With r²SCAN+U+rVV10, we obtain for tetragonal manganese indium iodide MnIn2I4 (I-42m, #121) a calculated direct band gap of 1.41 eV and a bandgap calculated with spin–orbit coupling (SOC) of 1.32 eV. Experimentally, Si (Fd-3m) has a smallest direct gap of 3.4 eV (298 K, at Γ). Calculations on c-silicon with HSE06 yield a calculated direct band gap of 3.31 eV. Experiment gives Gd2O3 (C2/m) an optical gap of 5.1 eV (roughly, at an unstated temperature, by electron energy-loss spectroscopy, on a thinned polycrystal). With HSE06, we obtain for rhombohedral gadolinia (R-3m, #166) a calculated direct band gap of 5.13 eV. With HSE06+D3, we obtain for In3P3Se4S8 (C2) a calculated direct band gap of 3.15 eV. Experiment gives GeI2 (P-3m1) a band gap of 2.59 eV (optical measurement). With HSE06, we obtain for CdI2-type GeI2 (P-3m1) a calculated direct band gap of 2.96 eV, a bandgap calculated with spin–orbit coupling (SOC) of 2.53 eV, a ρ of 4.54 g cm⁻³ and a decomposition energy (negative if stable) of -15 meV/atom. With HSE06, we obtain for tetragonal yttrium protactinium oxide YPaO4 (I41/amd, #141) a calculated direct band gap of 4.70 eV and a bandgap calculated with spin–orbit coupling (SOC) of 4.47 eV. As measured, ZnS (β, F-43m) has a band gap of 3.6 eV (0 K). With HSE06, we obtain for tetragonal zinc sulphide (P42/mnm, #136) a calculated direct band gap of 3.52 eV. Experiment gives AgF (Fm-3m) a smallest direct gap of 4.63 eV (single crystal, direct transition at zone centre) and a band gap of 2.8 eV. With HSE06, we obtain for rock-salt silver(I) fluoride (Fm-3m, #225) a calculated direct band gap of 3.05 eV and a bandgap calculated with spin–orbit coupling (SOC) of 1.31 eV.